Computed values

When ScAl3CO4 (R3m, No. 160) is calculated with HSE06, the computed smallest direct band-gap energy Eg,dir is 0.48 eV.
Experiment gives LiBO2 (P21/c) an optical gap of 7.56 eV (vacuum-UV transmission cutoff). When lithium metaborate (Pna21, No. 33) is calculated with HSE06, the computed smallest direct band-gap energy Eg,dir is 10.36 eV.